DFT results

r2SCAN+rVV10 gives TlBiTi2O6 [P4/mmm] a lowest optical phonon frequency of -26 cm⁻¹ and a max. Gamma-point phonon frequency (incl. LO/TO splitting) of 996 cm⁻¹. r2SCAN predicts that NaBaFeH7 [Pmn2_1] has an average volume per atom of 11 Å³ per atom. r2SCAN predicts that Ta6NbAl [I212121] has an energy above the lowest-energy combination of other phases of -1 meV atom⁻¹ and a Fermi-level density of states of 0.96 per eV per atom. r2SCAN gives KAgO2 [Cmcm] a conduction-band effective mass of 1.40 m₀. PBEsol predicts that MgHf2N3 [R3m] has a theoretical VBM–CBM gap of 0.0 eV. r2SCAN gives platinum digermanide [Fm-3m] a flat-surface absorptance averaged over the solar spectrum of 39 %, a plasmonic quality factor −ε1/ε2 at 800 nm of 0.19, a power reflection coefficient at 800 nm of 59 %, a daylight transmittance at a film thickness of 10 nm of 20 %, an absolute reflectance anisotropy between polarizations at 800 nm of 0 points and a median-to-maximum ratio of the plasma frequencies along the three principal axes of 1. r2SCAN predicts that 2H-tantalum ditelluride [P6_3/mmc] has an average volume per atom of 29 Å³ per atom. Experimentally, TaTe2 (C2/m) has a volume of 26.32 Å³/atom (diffraction). r2SCAN gives Sr2Ca4N3Cl3 [P-3m1] a total magnetic moment per atom of 0.0 Bohr magnetons per atom.